Calculated properties

Formula, Space group, System, Method, Remark, Result, lab value
Ag1 In2, R3m, "ε = +1.5% along [11-20], all other strain components zero", LDA, -, "average DOS within approximately ±0.2 eV of the Fermi level 0.396 states/eV per atom; σ (uniaxial, tension positive) 0.958 GPa", -
Al1 Cr4 Cu1 S8, F-43m, -, PBE, -, magnetic moment per atom 0.85 μ_B/atom, -
3R-CuInO2, -, -, PET-MAD-S 1.6 (machine-learned potential), -, atomic volume 13.7 Å3/atom, volume 13.60 Å³/atom (diffraction)
In1 N2 Y1, R-3m, -, PBE, -, lowest zone-center optical phonon frequency (negative if imaginary) 101.8 cm-1; ε_∞ (isotropic average) 8.951; orientationally averaged refractive index in the long-wavelength limit 2.992, -
Si1 Sn7, P3m1, "(10-10) biaxial strain, ε = +0.75%", GFN1-xTB (tight binding), -, strain energy per atom 0.927 meV/atom; ⟨σ_∥⟩ (tension positive) 0.642 GPa, -
Nb1 S4 Se4 W3, Pm, -, r2SCAN, doubtful, average DOS within approximately ±0.4 eV of the Fermi level 0.232 states/eV per atom, -
Hg1 Se2 Zn1, R3m, -, PET-MAD-S 1.6 (machine-learned potential), -, atomic volume 26.1 Å3/atom, -
Al2 Lu1 O6 Y1, P-3m1, -, PBE, without LO-TO splitting, highest-frequency Γ mode without LO–TO splitting 818 cm-1, -
Li3 Se2 Ta1 Te2, F-43m, -, r2SCAN, doubtful, directional harmonic mean hole mass ⟨1/m_h*⟩⁻¹ 1.324 m₀, -
C1 Mg2 Na2 Te1, Pmm2, -, PBEsol, -, density 2.711 g/cm³; mean NN distance 2.503 angstrom; a-axis length 4.161 angstrom; b-axis length 4.708 angstrom; c 7.322 angstrom; first-shell ⟨d⟩ at the Mg site 2.125 angstrom, -
B1 N1, P-6m2, "(0001) biaxial strain, ε = -1%", LDA, without LO-TO splitting, highest-frequency Γ mode without LO–TO splitting 1454 cm-1, "unstrained B1 N1 (hexagonal, AA' stacking, P63/mmc): highest zone-centre phonon 1366 cm⁻¹ (Raman spectroscopy)"
O3 Sn1 Zn1, C2/m, -, PBE+D3(BJ), -, electron effective mass m* 0.24 m₀, -
CoNi2Si6, Cmcm, -, GFN1-xTB (tight binding), doubtful: it relaxed to a cell whose proportions differ from the given one's by over 8%, atomic volume 14.7 Å3/atom, -
B1 Ga2 N4 Y1, P3m1, -, r2SCANh, -, calculated E_g^dir 2.626 eV, -
Ag3 Cd1, P63/mmc, uniaxial [0001] strain of -0.75%, PBEsol, -, average strain perpendicular to the loading direction 0.236 %, -
HfZrMo2N4, Pmm2, -2% biaxial strain in the (001) plane, r2SCAN, -, atomic volume 10.6 Å3/atom, -
Hf1 O8 Zr3, P-4m2, -, PBEsol, -, formation energy per atom -3.57 eV per atom, -
Ba2 O6 Sn1 Ti1, P4/mmm, -, LDA, -, directional harmonic mean hole mass ⟨1/m_h*⟩⁻¹ 1.305 m₀, -
ReSSe, P3m1, -, PBE+D3(BJ), -, average DOS within approximately ±0.4 eV of the Fermi level 0.728 states/eV per atom, -
Sb2 Se1 Te2, -, "free-standing 2D crystal, strained +1.5% along both in-plane axes", PBEsol, without LO-TO splitting, highest-frequency Γ mode without LO–TO splitting 179 cm-1, -
Ge1 Se1 Sn2 Te2, P-3m1, -, PET-MAD-S 1.6 (machine-learned potential), -, atomic volume 28.8 Å3/atom, -
Al1 As1 In1 P1, Pmm2, -, PET-OMAD-S (machine-learned potential), -, atomic volume 24.0 Å3/atom, -
hexagonal CrSi2, -, uniaxial [0001] strain of +2.4%, PET-OMat-S+D3(BJ) (machine-learned potential), -, atomic volume 11.6 Å3/atom, unstrained CrSi2 (P6422): volume 12.02 Å³/atom (diffraction)
Hf1 Se2, -, free-standing 2D crystal, WC, -, directional harmonic mean hole mass ⟨1/m_h*⟩⁻¹ 0.174 m₀, -